Calculated properties

Calculations on ordered KSn₀.₅Ge₀.₅F₃ (R3) with HSE yield a calculated least direct gap of 5.40 eV.
Calculations on KCr3S5 (C2/m) with GGA-PBE yield a calculated least direct gap of 0.67 eV.
Calculations on YCuW2O8 (P-1) with HSE yield a calculated least direct gap of 2.58 eV.
Calculations on Na₂AgHgF₇ (Imma) with HSE yield a calculated least direct gap of 2.33 eV and a density of 4.94 g/cm³.
Calculations on HgReCl₆ (R3) with HSE yield a calculated least direct gap of 2.59 eV and a density of 4.04 g/cm³.
With r2SCAN+D3, we obtain for MgZr₃I₆ (R-3) a calculated least direct gap of 0.25 eV.
Calculations on Ge2As2Te5 (P-3m1) with r2SCAN+rVV10 yield a calculated least direct gap of 0.40 eV.
With HSE, we obtain for Al(SO₄)F (Pna2₁) a calculated least direct gap of 8.49 eV, a density of 2.88 g/cm³ and an energy above competing phases of 6 meV/atom.
Calculations on orthorhombic palladium diselenide (Pbca) with HSE yield a calculated least direct gap of 1.24 eV.
Calculations on BaOs₂O₆ (C2/m) with r²SCAN yield a calculated least direct gap of 1.09 eV.
Calculations on BaH2B2O5 (Cm) with GGA-PBE yield a calculated least direct gap of 3.99 eV.
As measured, Sb2Te2Se (alloy, R-3m) has a band gap of 0.38 eV (4.2 K, infrared transmission). Calculations on Sb2Te2Se (R-3m) with HSE yield a calculated least direct gap of 0.15 eV.
With HSE, we obtain for BaHfSe₃ (Pnma) a calculated least direct gap of 1.07 eV.
With HSE, we obtain for K2FeF4 (I4/mmm) a calculated least direct gap of 3.52 eV and a density of 3.06 g/cm³.
Calculations on CuVS₂ (P31m) with HSE yield a calculated least direct gap of 1.04 eV.
Calculations on RbCd(NO₂)₃ (R3) with HSE yield a calculated least direct gap of 4.19 eV.
Calculations on CaNi₂RhO₆ (C2) with r²SCAN yield a calculated least direct gap of 0.56 eV.
With HSE, we obtain for BaCuScSe₃ (Cmcm) a calculated least direct gap of 1.77 eV, a density of 5.53 g/cm³ and an energy above competing phases of -45 meV/atom.
With HSE, we obtain for ordered Sr₀.₇₅Ca₀.₂₅O (R-3m) a calculated least direct gap of 5.00 eV.
With HSE, we obtain for CsLuS₂ (P6₃/mmc) a calculated least direct gap of 3.92 eV and a density of 5.52 g/cm³.
Calculations on elpasolite Rb2KGaF6 (Fm-3m) with HSE yield a calculated least direct gap of 8.43 eV.
With r2SCAN+U, we obtain for barium monoferrite (P-31m) a calculated least direct gap of 3.64 eV.
With HSE, we obtain for Cs2NaTaS4 (P21/m) a calculated least direct gap of 3.84 eV.
With r²SCAN, we obtain for MgInGaO₄ (R3m) a calculated least direct gap of 2.89 eV.